r2SCANh run on BeTiN2 (P21/c) finished: volume = 9.2 A^3/atom
HSE run on Pb2O(O2) (Pcc2, #27) finished: calculated energy gap = 2.38 eV
r²SCAN run on PbCrO(BO3) (Pnma, #62) finished: net magnetic moment μ = 0.00 μ_B/atom
r2SCAN+U+rVV10 run on Cr2XeF10 (P-1, #2) finished: mass density = 3.75 g/cm3, decomposition energy ΔEd (compound minus competing phases) = 3 meV/atom
r²SCAN run on NbNiP (P-62m, #189) finished: calculated energy gap = 0.00 eV
r²SCAN run on Cs2CoSiO4 (I-4, #82) finished: volume = 17.1 A^3/atom [measured: Cs2CoSiO4 (Cmc21): volume 18.46 Å³/atom (diffraction)]
BEEF-vdW against the same mixture run on NaSeO3 (P21/m, #11), compare: mixture (remark: relaxed again to a volume 8% larger than its try's) finished: BEEF-vdW decomposition energy ΔEd (compound minus competing-phase mixture) = 37 meV/atom
r²SCAN run on Gd2MgTe4 (Fd-3m, #227) finished: calculated lowest direct bandgap = 1.06 eV
r2SCAN+U run on KMn(CO3)2 (P-1, #2) finished: volume = 12.3 A^3/atom
r2SCAN+rVV10 run on Rb2CuBeBr6 (P21/m, #11) finished: net magnetic moment μ = 0.00 μ_B/atom
HSE run on K3LiAg2As2 (C2/m, #12) finished: ΔHf = -0.47 eV per atom
r2SCAN+U run on FeTiSiO5 (Cc, #9) finished: volume = 11.4 A^3/atom
HSE run on TlNiCl3 (P63/mmc, #194) finished: calculated lowest direct bandgap = 4.29 eV
GGA-PBE run on HfRuGe (P-62m) finished: mass density = 11.82 g/cm3, decomposition energy ΔEd (compound minus competing phases) = 17 meV/atom, cohesion energy = 6.36 eV per atom, DOS at EF = 0.40 per eV per atom
GGA-PBE run on CsRbSe (R-3) finished: mass density = 2.89 g/cm3, decomposition energy ΔEd (compound minus competing phases) = 79 meV/atom, cohesion energy = 2.36 eV per atom
r2SCAN+rVV10 run on Ag2InGaTe4 (I-4, #82) finished: volume = 31.8 A^3/atom